Calculated properties

r2SCAN meta-GGA run on tetragonal YRuPO in P4/nmm, (001) biaxial strain, ε = +0.5% finished: density of states within about 0.2 eV of the Fermi energy = 0.283 states/eV per atom, ΔE vs. the undeformed cell = 0.749 meV/atom, average in-plane stress (σxx + σyy)/2 (tensile > 0) = 1.415 GPa
GW (G0W0 from PBE) run on SnInSbTe4, nanosheet finished: calculated minimum direct band gap = 1.026 eV
HSE06 hybrid DFT run on tetragonal barium molybdenum sulfide (BaMoS4) in I41/a, (001) biaxial strain, ε = +2.4% finished: unit-cell parameter a = 6.611 Å, length of lattice vector c = 16.07 Å, D_calc = 3.420 g/cc, average nearest-neighbor distance ⟨dNN⟩ = 2.365 Å, distance from sulfur to the closest atom in its first coordination shell = 2.177 Å, distance from sulfur to the furthest atom in its first coordination sphere = 2.177 Å
PBEsol+D3 run on body-centered cubic strontium finished: density of states within about 0.2 eV of the Fermi energy = 1.169 states/eV per atom, mean magnitude of the group velocity on the Fermi surface = 2.884 10⁵ m/s
DFT (PBEsol) run on tetragonal dicobalt boride in I4/mcm, (001) biaxial strain, ε = +2.4% finished: density of states within about 0.2 eV of the Fermi energy = 1.273 states/eV per atom, spin polarization around the Fermi energy = -53.29 %, maximum atom-resolved spin moment = 0.933 μB, magneto-crystalline anisotropy energy per atom (positive values indicate an easy axis) = -0.074 meV/atom, magnetocrystalline anisotropy energy density (positive for an easy axis) = -1.384 MJ/m³, element-resolved orbital moment for the most magnetic element = 0.035 μB; vs experiment: unstrained Co2B (tetragonal I4/mcm): ordered moment = 0.76 μB (for Co, magnetization)
DFT (PBEsol) run on monoclinic intermetallic PdCo6 in C2/m finished: net magnetization = 1.5 Bohr magnetons per atom
MACE-MPA-0 (machine-learned potential) run on cubic intermetallic Pt7Al in Fm-3m, +1% axial strain in the [111] direction finished: V/N = 15 Å³/atom
r2SCAN+D4 run on Ga2Te2ClBr in P1, P1 order finished: V/N = 32 Å³/atom
HSE06+D3 run on triclinic selenium monosulfide in P1, (001) biaxial strain, ε = +1% finished: V/N = 30 Å³/atom
SevenNet-l3i5 (machine-learned potential) run on tetragonal calcium titanium oxide (Ca2TiO4) in P4122 finished: formation energy from the elements = -3.1 eV/atom
PET-OMat-S (machine-learned potential) run on tetragonal intermetallic ZrCoNi2Al4 in P4/mmm finished: V/N = 14 Å³/atom
LC-ωPBE run on monoclinic silicon disulfide in C2 finished: calculated minimum direct band gap = 9.525 eV
r2SCAN meta-GGA run on orthorhombic intermetallic YZn3Al2 in Cmmm, using the YCu3Al2 cell parameters finished: density of states within about 0.2 eV of the Fermi energy = 0.387 states/eV per atom
r2SCAN meta-GGA run on orthorhombic magnesium palladium oxide (Mg2PdO3) in Immm, [100]–[010] shear strain: +6.75% finished: density of states within about 0.2 eV of the Fermi energy = 0.579 states/eV per atom, ΔE vs. the undeformed cell = 12.46 meV/atom, shear stress = 5.886 GPa
HSE03 run on CoZnAl2 in Cmcm (remark: doubtful) finished: V/N = 14 Å³/atom
optB88-vdW run on trigonal PoBiBr in P3m1, +2% axial strain in the [11-20] direction finished: orientationally averaged effective hole mass (harmonic average) = 0.518 mₑ, ΔE vs. the undeformed cell = 1.541 meV/atom, uniaxial normal stress (compression negative) = 0.660 GPa
DFT (PBEsol) run on rhombohedral intermetallic Nb4W2CoAg in R-3m, using the Nb4W2CoCu cell parameters finished: net magnetization = 0.1 Bohr magnetons per atom
DFT (PBEsol) run on rhombohedral LaOH in R-3m finished: V/N = 15 Å³/atom
r2SCAN+D3(BJ) run on triclinic C6H6AlIO2 in P-1 (remark: doubtful: the cell isn't fully relaxed) finished: V/N = 12 Å³/atom
DFT (PBEsol) run on tetragonal scandium cobalt silicide (Sc5Co4Si) in P4/mmm finished: density of states within about 0.2 eV of the Fermi energy = 0.452 states/eV per atom, G_VRH = 51.04 GPa, modulus of elasticity (Hill average) = 133.5 GPa, elastic stiffness c11 = 176.4 GPa, elastic stiffness c12 = 74.59 GPa, elastic stiffness c13 = 94.35 GPa
HSE06 hybrid DFT run on wolframite nickel(II) tungstate, (010) biaxial strain, ε = -1% finished: maximum atom-resolved spin moment = 1.725 μB, 50th-percentile optical transition energy = 8.079 eV; vs experiment: NiWO4 (P2/c): ordered moment = 2.25 μB (for Ni, by neutron diffraction, on a single crystal)
r2SCAN meta-GGA run on rhombohedral titanium nitride (Ti4N3) in R-3m finished: calculated band gap = 0.0 eV
GW (G0W0 from HSE06) run on tetragonal LiBGeS4 in I-4, 100% unlike-species pairs, I-4 ordering finished: calculated band gap = 4.5 eV
r2SCAN meta-GGA run on tetragonal intermetallic ScNb2Al4 in I4/mmm finished: formation energy from the elements = -0.4 eV/atom